Computed values

GAM predicts that Sn4C2AsSe (P-6m2) has a mean atomic volume of 20.2 Å3/atom.
optPBE-vdW gives Bi3InSe6 (R3m) a theoretical Eg of 0.56 eV. Experimentally, Bi1.5In0.5Se3 (alloy, R-3m) has a band gap of 0.6 eV (film, optical).
r²SCAN gives monoclinic Ag2LiMgSc8Zn4 (#10) a mean atomic volume of 19.7 Å3/atom.
PBEsol+SOC gives monoclinic intermetallic Co6CuAu (#10) an average DOS within approximately ±0.2 eV of the Fermi level of 1.077 states/eV per atom, a largest single-site spin moment (m_max) of 1.685 Bohr magnetons and a maximum absolute site-resolved orbital moment m_orb of 0.087 Bohr magnetons.
rVV10 gives monoclinic C7H3IN4 (#4) a harmonic average of the effective mass of holes over crystal directions of 2.004 m_e.
HSE gives monoclinic intermetallic NbNi5 (#12) a formation energy from the elements of -0.07 eV atom⁻¹.
PBE0@PBE gives alpha-zinc phosphide (+2.4% uniaxial deformation along [001]) a theoretical Eg (direct) of 1.817 eV. When unstrained Zn3P2 (tetragonal, P42/nmc) is measured, the band gap is 1.5 eV (direct).
HSE gives half-Heusler RhSbTh a theoretical Eg (direct) of 1.706 eV and a harmonic average of the effective mass of holes over crystal directions of 0.241 m_e.